Formula & Space group & measured & Theory & Remark & Result \\
\hline
Rb$_{2}$Pb$_{2}$Te$_{3}$ & No. 15 & - & HSE & - & calculated E$_{g}$^dir 1.14 eV; bandgap calculated with spin–orbit coupling (SOC) 0.60 eV \\
ordered ZnSe$_{0.25}$S$_{0.75}$ & No. 215 & - & HSE & - & calculated E$_{g}$^dir 3.08 eV; bandgap calculated with spin–orbit coupling (SOC) 3.02 eV \\
La$_{2}$Pd$_{2}$O$_{5}$ & No. 84 & density 7.555 g/cm³ (powder, X-ray) & HSE & - & calculated E$_{g}$^dir 3.01 eV; theoretical density 7.54 g/cm3; energy relative to competing phases -56 meV atom⁻¹ \\
ordered Mg$_{0.5}$Zn$_{0.5}$GeP$_{2}$ & No. 82 & - & HSE & - & calculated E$_{g}$^dir 2.09 eV; bandgap calculated with spin–orbit coupling (SOC) 2.02 eV; theoretical density 3.53 g/cm3; energy relative to competing phases 13 meV atom⁻¹ \\
RuIn$_{3}$ & No. 136 & - & HSE & - & calculated E$_{g}$^dir 1.08 eV; bandgap calculated with spin–orbit coupling (SOC) 0.56 eV \\
HgGa$_{4}$As$_{4}$S & No. 8 & - & HSE & - & calculated E$_{g}$^dir 1.19 eV; bandgap calculated with spin–orbit coupling (SOC) 1.11 eV \\
Ag2HgGeSe4 & I-42m & - & HSE & - & calculated E$_{g}$^dir 0.49 eV \\
NaTlBaO$_{3}$ & No. 15 & - & HSE & - & calculated E$_{g}$^dir 2.41 eV; bandgap calculated with spin–orbit coupling (SOC) 2.40 eV \\
NdCu3S3 & P-31m & - & HSE & 4f levels left out & calculated E$_{g}$^dir 2.27 eV \\
NaNiIO$_{6}$ & No. 149 & - & r2SCAN+U+rVV10 & - & calculated E$_{g}$^dir 2.07 eV \\
K$_{2}$MgTe$_{2}$ & No. 72 & - & HSE & - & calculated E$_{g}$^dir 3.33 eV; bandgap calculated with spin–orbit coupling (SOC) 3.07 eV \\
Li2In2SiS6 & Cc & band gap 3.61 eV & HSE & - & calculated E$_{g}$^dir 3.24 eV; bandgap calculated with spin–orbit coupling (SOC) 3.24 eV \\
CuPt-ordered GaAlAs2 & R3m & - & HSE & - & calculated E$_{g}$^dir 1.69 eV; theoretical density 4.46 g/cm3; energy relative to competing phases 3 meV atom⁻¹ \\
Ca$_{3}$SbBO$_{3}$ & No. 194 & - & HSE & - & calculated E$_{g}$^dir 3.22 eV; bandgap calculated with spin–orbit coupling (SOC) 2.71 eV; theoretical density 3.42 g/cm3; energy relative to competing phases -43 meV atom⁻¹ \\
Zn$_{4}$O$_{3}$S & No. 121 & - & HSE & - & calculated E$_{g}$^dir 2.35 eV \\
ordered Cd$_{0.2}$Zn$_{0.8}$Se$_{0.8}$S$_{0.2}$ & No. 82 & - & HSE & - & calculated E$_{g}$^dir 2.38 eV \\
TbSe$_{2}$ & No. 14 & - & r²SCAN & 4f levels left out & calculated E$_{g}$^dir 1.10 eV \\
Ho$_{2}$CuGe$_{4}$O$_{12}$ & No. 2 & - & HSE & 4f levels left out & calculated E$_{g}$^dir 4.67 eV \\
BeSiAsP & No. 9 & - & HSE & - & calculated E$_{g}$^dir 1.71 eV; bandgap calculated with spin–orbit coupling (SOC) 1.66 eV \\
AgZn$_{2}$InTe$_{4}$ & No. 121 & - & HSE & - & calculated E$_{g}$^dir 1.46 eV \\
NaTaN$_{2}$ & No. 166 & - & HSE & - & calculated E$_{g}$^dir 2.92 eV; bandgap calculated with spin–orbit coupling (SOC) 2.18 eV \\
Sr4BiAsO & I4mm & - & HSE & - & calculated E$_{g}$^dir 1.71 eV \\
zircon-type TmVO$_{4}$ & - & band gap 3.7 eV (optical measurement) & HSE & 4f levels left out & calculated E$_{g}$^dir 4.47 eV; bandgap calculated with spin–orbit coupling (SOC) 4.46 eV \\
Li$_{5}$Cu$_{2}$Ni$_{3}$O$_{10}$ & No. 2 & - & r²SCAN & - & calculated E$_{g}$^dir 0.83 eV \\
SrZr(BO$_{3}$)$_{2}$ & No. 148 & - & r2SCAN0 & - & calculated E$_{g}$^dir 7.75 eV; theoretical density 4.07 g/cm3; energy relative to competing phases 3 meV atom⁻¹ \\
Ca$_{3}$Zn$_{2}$P$_{4}$ & No. 12 & - & HSE & - & calculated E$_{g}$^dir 0.15 eV \\
double perovskite NaLa$_{2}$RuO$_{6}$ & - & - & HSE & - & calculated E$_{g}$^dir 2.82 eV \\
Ga4GeSb2Te & I-4 & - & HSE06+D3 & - & calculated E$_{g}$^dir 1.17 eV; bandgap calculated with spin–orbit coupling (SOC) 0.84 eV; theoretical density 5.64 g/cm3; energy relative to competing phases 6 meV atom⁻¹ \\
ordered Mg$_{0.5}$Hg$_{0.5}$O & No. 166 & - & r2SCANh & - & calculated E$_{g}$^dir 3.60 eV; theoretical density 8.05 g/cm3; energy relative to competing phases 8 meV atom⁻¹ \\
CuAu$_{2}$AsO$_{4}$ & No. 1 & - & HSE & - & calculated E$_{g}$^dir 1.51 eV; bandgap calculated with spin–orbit coupling (SOC) 1.06 eV \\
Sr$_{4}$CoNbO$_{8}$ & No. 65 & - & HSE & - & calculated E$_{g}$^dir 3.74 eV \\
InAl3Sb4 & P-43m & - & HSE & - & calculated E$_{g}$^dir 1.51 eV \\